| crystal | space group | experimental value | method | remark | result |
|---|---|---|---|---|---|
| Sr2Os2O7 | Fd-3m | - | r2SCAN | - | magnetic moment 0.00 μ_B/atom |
| MnGeN2 | I-42d | - | r2SCAN linear response | - | spin-wave velocity (linear response) 38.0 km s⁻¹ |
| CsCuF3 (cesium copper fluoride) | C2/c | - | r2SCAN | the magnetic order is undecided | site magnetic moment (max.) 0.75 μB; μ_0M_s 0.13 T; energy gain of the FM state over the most stable alternative spin configuration 0.0 meV per magnetic atom |
| La3Os2N6 (lanthanum osmium nitride) | I4/mmm | - | r2SCAN | - | volume per atom 14.0 Å^3/atom |
| Li2Be5H12 (lithium beryllium hydride) | P-4 | - | r2SCAN | - | magnetic moment 0.00 μ_B/atom |
| Sr2Pt5O12 | P-1 | - | r2SCAN+rVV10 | - | theoretical density 8.20 g cm⁻³; signed distance to the hull of all other phases (positive above) 40 meV atom⁻¹; cohesive energy Ec 4.83 eV per atom |
| 211 MAX phase Nb2AlC | - | band gap 0 eV (a metal, no gap) | r2SCAN+rVV10 | - | calculated band gap 0.00 eV |
| Be2AlSbO6 | C2 | - | HSE06 | - | calculated band gap 5.22 eV |
| intermetallic Sc2TiRh5Al2 | R-3m | - | r2SCAN | - | magnetic moment 0.00 μ_B/atom |
| Pb2CdF6 | P-62m | - | DD-RSH-CAM with spin-orbit coupling | - | calculated band gap 5.14 eV |
| Sr3VO5 (strontium vanadium oxide) | P4/mmm | - | r2SCAN+U | - | ΔEf -3.00 eV per atom |
| FeBr3 (iron bromide) | R-3 | ordered moment 4.9 μB (single crystal, for Fe, 4.8 K, single-crystal neutron diffraction) | r2SCAN+rVV10 | - | site magnetic moment (max.) 3.91 μB; μ_0M_s 0.00 T; energy gain of the FM state over the most stable alternative spin configuration -15 meV per magnetic atom |